First-principles data

In4O3 (I4/mmm) by WC => calculated band gap 0.00 eV
2H-MoTe2 (P63/mmc), +0.75% biaxial strain in the (11-20) plane by vdW-DF3-opt2 => calculated band gap 0.72 eV; vs measured: unstrained MoTe2 (2H, P63/mmc): band gap = 1.0 eV
hexagonal diamond Si, applied [112̄0]–[0001] shear of +1.5% by DFT-LDA => calculated band gap 0.26 eV; vs measured: unstrained Si (4-layer polytype, P63/mmc): band gap = 1.2 eV (optical transmission)
Co3Pd2Ge3 (P3m1) by optB88-vdW => calculated band gap 0.00 eV
PbB2Se4 (I422) by RS-DDH => calculated band gap 2.45 eV
C₁₀H₆O₆ (C2/c), at a pressure of 6 GPa by DD-PBE0 => calculated band gap 3.99 eV
β-InSe (P6₃/mmc), ε_[0001] = +2%, uniaxial by DD-r²SCANH => calculated band gap 1.73 eV; vs measured: unstrained InSe (P63/mmc): band gap = 1.27 eV (300 K, optical absorption)
Pt₂ZnGa₂ (P3̄m1) by HSE06 hybrid DFT => calculated band gap 0.00 eV
C18H16N2O4 (P-1) by rVV10 => calculated band gap 2.46 eV
HgCr₂O₄ (I4₁/amd) by GW (G0W0 from r²SCAN) => calculated band gap 1.77 eV
LaRuZn₄ (F4̄3m) by HISS+SOC => calculated band gap 0.00 eV
LaPdZn₂Si (Imm2) by vdW-DF-cx => calculated band gap 0.00 eV